DFT results

MACE-MPA-0 (machine-learned potential) run on ZnBe (R-3m) finished: mixing enthalpy (reference states: Be and Zn, both in space group P63/mmc) = 95.30 meV/atom
PBEsol+D3(BJ) run on (010) ordered Mg0.25Zn0.75O surface (Amm2), t_film = 11.9 Å finished: ionisation energy = 6.0 eV
MACE-MPA-0 (machine-learned potential) run on (100) Bi2OSe2 surface (P4/nmm), t_film = 8.1 Å finished: surface formation energy = 0.2 J/m2
MACE-MPA-0 (machine-learned potential) run on BP (P6_3/mmc), neutral vacancy on the P sublattice, P-rich limit, 48-atom supercell (remark: doubtful: it includes the strain energy of another functional's geometry) finished: E_form = 6.2 eV
CHGNet 0.3.0+D3(BJ) (machine-learned potential) run on 4H-SnS2 (P63mc), sheet, 2 layers finished: cleaving energy = 0.4 J/m2
optB88-vdW run on (110) MoGeSi surface (I4mm), t_film = 4.6 Å finished: average DOS within approximately ±0.2 eV of the Fermi level = 0.710 states/eV per atom
PBEsol run on HgCd2S3 (P3m1), Zn atom occupying a Hg lattice site (site 2 of 2), substituted fraction x = 1/6 finished: substitutional energy = -1.2 eV
PBE run on RuAlLa (Imma) finished: formation energy per atom = -0.4 eV per atom
PBE run on ordered Si0.5Ge0.4Sn0.1 (Imm2), Sb atom occupying a Ge lattice site (next to 4 Ge), substituted fraction x = 1/20 (remark: doubtful) finished: substitutional energy = 0.8 eV
PBE0@PBE run on (100) monoclinic Ga2O3 surface, t_film = 12.1 Å finished: E_vac − E_CBM = 4.3 eV; vs expt.: electron affinity 4 eV (single crystal, (100) face, photoemission spectroscopy)
HSEsol run on brookite TiO2 (Pbca), (010) surface, 9.3 Å film finished: E_vac − E_CBM = 5.0 eV; vs expt.: TiO2 (rutile, P42/mnm): electron affinity 4 eV
PBE run on Zn2SSe (P-4m2), neutral Zn vacancy, 32-atom cell (remark: doubtful: the moment doesn't fit the electron count, so bands are partly filled on this k-mesh) finished: cell spin magnetic moment = 0.886 Bohr magnetons, maximum site-projected spin moment = 0.145 Bohr magnetons